First-principles data

Formula, Symmetry, Case, lab value, Theory, Result
B3NP2, -, 2D form, -, PBE, mean in-plane Young's modulus of the sheet 164.4 N/m
δ-NbNi3, -, -, volume 12.44 Å³/atom (diffraction), r2SCAN, volume 12 Å³/atom
AsBi5Se4Te5, P3m1, -, -, r2SCAN+D3(BJ), computed band gap 0.3 eV
KO2V, P4/mmm, -, -, PBEsol, density of states within about 0.2 eV of the Fermi level 0.682 states/eV per atom; mean Fermi velocity 1.854 10⁵ m/s; spin polarisation near the Fermi level 99.88 %; largest spin moment on one atom 1.987 μB